compound, symmetry, system, method, remark, result, lab value
orthorhombic TlCa2SbTe4, "Cmmm, No. 65", -, HSE06, -, theoretical minimum direct energy gap 0.72 eV; theoretical electronic band gap Eg with SOC included 0.32 eV, -
α-NaFeO2-type SrHfN2, "R-3m, No. 166", -, HSE06 with spin-orbit coupling, -, theoretical E_gap 1.12 eV, -
trigonal Cs5Ag3Cl4, "P-3m1, No. 164", -, vdW-DF3-opt2, -, magnetic moment per atom 0.00 μ_B/atom, -
cubic NaBaIrH6, "F-43m, No. 216", -, DD-r²SCANH with spin-orbit coupling, -, theoretical E_gap 5.45 eV, -
cubic Rb2NaAlCl6, "Fm-3m, No. 225", -, LDA, -, reflectance at a wavelength of 58.4 nm from time-dependent density functional theory 10.2 %; reflectance at a wavelength of 30.4 nm from time-dependent density functional theory 0.43 %; 1/α at 58.4 nm (TDDFT) 9.8 nm; 1/α at 30.4 nm (TDDFT) 86.5 nm; ratio of the absorption depth at 30.4 nm to that at 58.4 nm 8.8, -
hexagonal SrNi2Ge, "P6_3/mmc, No. 194", -, r²SCAN+rVV10, -, formation enthalpy -0.41 eV per atom, -
PbI2, Pmmn, -, r²SCAN+rVV10, without LO-TO splitting, highest optical phonon frequency at Γ 125 cm-1, "PbI2 (P-3m1): highest zone-centre phonon 93.97 cm⁻¹ (film, Raman spectroscopy)"
orthorhombic BaIn2Te4, "Ama2, No. 40", -, r²SCAN+rVV10, -, magnetic moment per atom 0.00 μ_B/atom, -
rhombohedral RbNa2TbCl6, "R3, No. 146", -, PBEsol, -, volume 28.4 A^3/atom, -
orthorhombic CuSiSe2Cl, "Pmn2_1, No. 31", -, r²SCAN+D4, -, formation enthalpy -0.64 eV per atom, -
tetragonal Li2Mg2HgCd5, "P4/mmm, No. 123", -, r2SCAN, -, magnetic moment per atom 0.00 μ_B/atom, -
tetragonal CuBe2BS4, "I-4, No. 82", -, HSE06, -, theoretical minimum direct energy gap 3.05 eV, -
hexagonal SrZnSi, "P6_3/mmc, No. 194", -, r2SCAN, -, "phonon-limited resistivity at 300 K along the most conductive direction (r2SCAN) 56.28 μΩ cm; ratio of the largest to the smallest principal resistivity calculated with r2SCAN 4.26; Ziman resistivity ρe-ph at T = 77 K (r²SCAN) 10.56 μΩ cm; temperature coefficient of the phonon-limited resistivity at 300 K in r2SCAN 0.371 % per K; τ_Drude (300 K, r2SCAN) 21.3 fs; ħω_p (r²SCAN) 1.74 eV", -
Mg2Al2PbC2, P-3m1, no spin, r²SCAN+rVV10, -, formation enthalpy -0.14 eV per atom, -
Ba2B3S6F, P-6, -, HSE06, -, theoretical minimum direct energy gap 3.97 eV; D_calc 2.58 g/cm³, -
BaCaCdBiAs, Cmc21, -, r2SCAN, -, volume 32.6 A^3/atom, -